Simulation summary

Q: What does PBE give for Ge2STe (space group Pm) (remark: without LO-TO splitting)?
A: The top zone-centre optical mode is 256 cm-1.

Task: estimate the PET-OMat-S (machine-learned potential) result for Sc4Y3N7 (space group C2/m) (remark: without LO-TO splitting).
Answer: top zone-centre optical mode 600 cm-1

Q: What does PBE+D3(BJ) give for MoSSe (space group No. 164) ((0001) biaxial strain, ε = -1.5%) (remark: without LO-TO splitting)?
A: The top zone-centre optical mode is 446 cm-1.
As measured, MoSSe (Janus 2H-type monolayer, P3m1) has a highest zone-centre phonon of 441 cm⁻¹ (monolayer, 298 K, Raman).

Q: What does r2SCAN give for α-boron (space group No. 166) (remark: without LO-TO splitting)?
A: The top zone-centre optical mode is 1193 cm-1.

Q: What does PBE give for AuSn3 (space group No. 225) (remark: without LO-TO splitting)?
A: The top zone-centre optical mode is 87 cm-1.

Q: What does PBEsol give for wurtzite ZnO (space group P63mc) (+1.5% biaxial strain in the (0001) plane) (remark: without LO-TO splitting)?
A: The top zone-centre optical mode is 519 cm-1.
In the lab, unstrained ZnO (P63mc) shows a highest zone-centre phonon of 551.7 cm⁻¹ (single crystal, 10 K, inelastic neutron scattering).

Q: What does PET-OMAD-S (machine-learned potential) give for GaAlNAs (space group No. 187) (remark: without LO-TO splitting)?
A: The top zone-centre optical mode is 491 cm-1.

Q: What does MACE-MPA-0 (machine-learned potential) give for scandium niobate (ScNbO4) (space group No. 115) (remark: without LO-TO splitting)?
A: The top zone-centre optical mode is 613 cm-1.